We ran DFT (r2SCAN) on FePdSi4 in R-3m (-2.25% biaxial strain in the (0001) plane) and found that its unit-cell edge length a is 3.665 Å, its c lattice constant is 21.28 Å, its D_calc is 5.524 g/cm³, its mean NN distance is 2.293 Å, its distance from silicon to the closest atom in its first coordination shell is 2.233 Å and its d_max from Si to its first coordination shell is 2.726 Å.
When Sn5GeSi4 in Imm2, orthorhombic (biaxially strained by -1% in the (001) plane) is calculated with PET-OMat-S (machine-learned potential), the strain energy E_s is 1.637 meV/atom and the mean in-plane stress σ_∥ (positive = tensile) is -0.930 GPa.
We ran optB88-vdW on Sc2V2PtCu in P4/mmm, tetragonal (under 12 GPa pressure) and found that its N(E) within ~0.2 eV of E_F is 0.890 states/eV per atom.
We ran DFT-PBEsol on rubidium cadmium bromide in P63mc, hexagonal and found that its calculated smallest valence-to-conduction band gap at the same k-point is 2.684 eV.
We ran DFT-PBEsol on GaIn4As5 in Cm, monoclinic and found that its atomic volume is 27.1 Å³ per atom.
We ran PBEsol+SOC on HgHfNSb in P3m1 (remark: doubtful) and found that its N(E) within ~0.2 eV of E_F is 0.184 states/eV per atom.
We ran DFT-PBEsol on MgCdHf2O6 in Pmn21, orthorhombic and found that its electron effective mass is 0.40 m0.
We ran DFT-PBE on CsCl-type lithium auride in Pm-3m, cubic and found that its N(E) within ~0.2 eV of E_F is 0.239 states/eV per atom and its average electron speed at the Fermi level is 11.11 10⁵ m/s.
When MoSeTe in P-6m2 (+1.5% uniaxial strain along [1-100]) is calculated with optB88-vdW, the strain energy E_s is 2.039 meV/atom and the uniaxial normal stress (compression negative) is 1.810 GPa.
When PdNiZn2 in P4/mmm, tetragonal (+1.6% [110] uniaxial strain) is calculated with PET-OMat-S (machine-learned potential), the strain energy E_s is 0.915 meV/atom and the uniaxial normal stress (compression negative) is 1.583 GPa.
When Ru2Ir in P-3m1 is calculated with DFT-PBE, the D_calc is 15.55 g/cm³, the mean NN distance is 2.670 Å, the unit-cell edge length a is 2.705 Å, the c lattice constant is 6.647 Å and the average distance from the Ir site to its 12 nearest neighbors is 2.723 Å.
When WMo3SeTe7 in P3m1, trigonal (biaxially strained by +0.75% in the (0001) plane) is calculated with rVV10, the electron effective mass is 0.52 m0.
When CoNiSnSi in P4mm, tetragonal (biaxially strained by -1% in the (001) plane) is calculated with DFT (r2SCAN) (remark: doubtful), the N(E) within ~0.2 eV of E_F is 0.517 states/eV per atom.
When Cs3Rb in Fm-3m, cubic (biaxially strained by -2% in the (111) plane) is calculated with DFT-PBE, the N(E) within ~0.2 eV of E_F is 1.076 states/eV per atom and the average electron speed at the Fermi level is 4.466 10⁵ m/s.
We ran r²SCAN+D3(BJ)-ATM on sulvanite copper tantalum sulfide and found that its static dielectric constant κ is 6.2.
When Hf3Si3N8 in P-6, hexagonal is calculated with vdW-DF2, the electron effective mass is 0.47 m0.
We ran DFT (LDA) on a two-dimensional structure of PbGeS2Se2 (biaxially strained in plane by +2.4%) and found that its calculated VBM–CBM gap is 0.00 eV.
When 4H-germanium carbide is calculated with GFN1-xTB (tight binding), the atomic volume is 12.4 Å³ per atom.
When Te2SiO6 in P21/c, monoclinic is calculated with DFT (r2SCAN), the orientationally averaged effective hole mass (harmonic average) is 1.484 m0.
We ran DFT-PBE on TaWMoN3 in R3 (+1.5% biaxial strain in the (0001) plane) and found that its strain along the (0001) plane normal is -0.867 %.
When a two-dimensional structure of GeSb2Se2Te2 (uniaxial Δa/a_0 = +1.5%, with a the shortest lattice vector) is calculated with hybrid DFT (HSE06) (remark: doubtful: the step to a band edge, which was taken from another method's bands, may not hold here), the conduction band minimum below the vacuum level is 5.03 eV.
When Ge5C3 in P3m1, trigonal is calculated with DFT-PBE, the E_form is 0.57 eV per atom.
When face-centered cubic aluminum is calculated with PET-OMAD-S (machine-learned potential), the atomic volume is 16.2 Å³ per atom. As measured, Al (Fm-3m) has a volume of 16.41 Å³/atom (diffraction).
We ran PET-OMat-S+D3(BJ) (machine-learned potential) on Se in R-3 and found that its atomic volume is 25.9 Å³ per atom. Experiment gives it a volume of 27.51 Å³/atom (diffraction).